Calculated properties

[LDA] C2N2O6S2 (C2/c) (remark: doubtful): reciprocal of the direction-averaged inverse hole effective mass = 6.817 m₀
[SevenNet-0 (machine-learned potential)] Rb2MnFeC6N6 (Fm-3m): atomic volume = 15.8 Å^3/atom
[PBEsol] cubic perovskite SrFeO3 (Pm-3m): atomic volume = 10.9 Å^3/atom
[vdW-DF3-opt2] Cu2ZrS3 (P21/m): m_e* = 0.62 m₀
[PBEsol+D3(BJ)] C6H3Cl3 (C2/c): reciprocal of the direction-averaged inverse hole effective mass = 2.181 m₀
[r2SCAN] KVTe2O8 (C2/m): atomic volume = 16.1 Å^3/atom
[PET-OMat-S (machine-learned potential)] SrPtCu4 (P-6m2): stiffness matrix element C44 = 45.70 GPa, ν_VRH = 0.322, v_L (polycrystal) = 4.106 km/s, polycrystalline shear wave velocity = 2.104 km/s, Θ_D (elastic) = 274.8 K
[HSE06] 2H-WTe2, at 3 GPa: median photon energy hν for optical transitions = 4.174 eV
[HSE06] InAl3BAs5 (R3m), +2.25% shear strain between [11-20] and [1-100]: calculated direct band gap = 0.159 eV
[PBEsol] LuRhIn5 (P4/mmm): theoretical density = 9.240 g/cc, nearest-neighbor distance averaged over all atoms = 2.848 angstrom, lattice parameter a = 4.575 angstrom, cell parameter along the c axis = 7.316 angstrom, mean distance d_avg of the 14 nearest atoms from the Lu site = 3.252 angstrom
[vdW-DF-cx] ordered Sn0.5Si1.5O3 (R-3) (remark: doubtful: it includes the strain energy of another functional's geometry): formation enthalpy = -1.67 eV per atom
[PBEsol] cubic antiperovskite Sr3SiO (Pm-3m): frequency of the lowest Γ-point optical mode (negative values denote imaginary frequencies) = 69.92 cm-1
[r2SCAN] hexagonal Be3N2, -1.5% biaxial strain in the (0001) plane: m_e* = 0.35 m₀
[r²SCAN+D3(BJ)] C6H4ClAs3 (P-1): formation enthalpy = 0.29 eV per atom
[DD-r²SCANH] CsRbCa2Sb2 (P4mm): calculated E_g = 2.67 eV
[r²SCAN+rVV10] MgCd2Zn2O5 (I-4m2), +1.6% biaxial strain in the (001) plane: calculated E_g = 0.82 eV
[vdW-DF-cx] InGaP2 (P3m1): m_e* = 0.09 m₀; vs lab value: InGaP2 (alloy, F-43m): electron mass = 0.092 m_e (film, optically detected cyclotron resonance)
[MS-B86bl] L12 Ni3Sn (Pm-3m), +2.4% uniaxial strain along [001], other dimensions held: Fermi-surface average of v_F = 1.455 10⁵ m/s, energy difference ΔE with respect to the unstrained lattice = 5.372 meV/atom, longitudinal stress in uniaxial tension (+) or compression (−) = 6.182 GPa
[TASK] Sc2VAsO8 (I-4) (remark: doubtful: the differences between the cells may be largely numerical noise or rounding): m_e* = 3.35 m₀
[WC] Cu2FeAlO4 (P-3m1): magnetization M = 0.13 μB per atom
[PET-OMat-S (machine-learned potential)] V2CrSi6 (C222): atomic volume = 12.5 Å^3/atom
[GLLB-SC] InS (Pnnm), -3% uniaxial strain along [100]: reciprocal of the direction-averaged inverse hole effective mass = 0.661 m₀
[HSE06] BaVMnP2 (I-4m2), -0.75% biaxial strain in the (001) plane (remark: doubtful): DOS near E_F (about ±0.2 eV) = 0.168 states/eV per atom, spin polarization around the Fermi energy = -96.69 %, highest spin magnetic moment among all atomic sites = 3.760 Bohr magnetons
[GFN1-xTB (tight binding)] Pb4Se3Te (P2/c): atomic volume = 27.0 Å^3/atom
[PBEsol+SOC] SmCo3B2 (P6/mmm), -2.4% uniaxial strain along [0001]: magnetization M = 0.80 μB per atom; vs lab value: unstrained SmCo3B2 (P6/mmm): saturation moment per atom = 0.0297 μB
[r2SCAN] Cr4Al11 (P-1), +3.6% uniaxial strain along [100], other dimensions held: magnetization M = 0.34 μB per atom
[SOGGA] Li4MnVP3O12 (P1): formation enthalpy = -2.25 eV per atom
[r2SCAN] SrPdFeAs2 (F222), +0.8% uniaxial strain along [001]: atomic volume = 20.3 Å^3/atom
[WC] WRu (Pmma): DOS near E_F (about ±0.2 eV) = 1.034 states/eV per atom, Fermi-surface average of v_F = 3.868 10⁵ m/s
[rev-vdW-DF2] Ta4MoTe10 (R3m) (remark: doubtful: it includes the strain energy of another functional's geometry): formation enthalpy = -0.32 eV per atom
[PBEsol+DMFT] Co4Cu (R-3m): calculated E_g = 0.00 eV
[RPA@r²SCAN] IrAsS (Pmn21): formation enthalpy = -0.69 eV per atom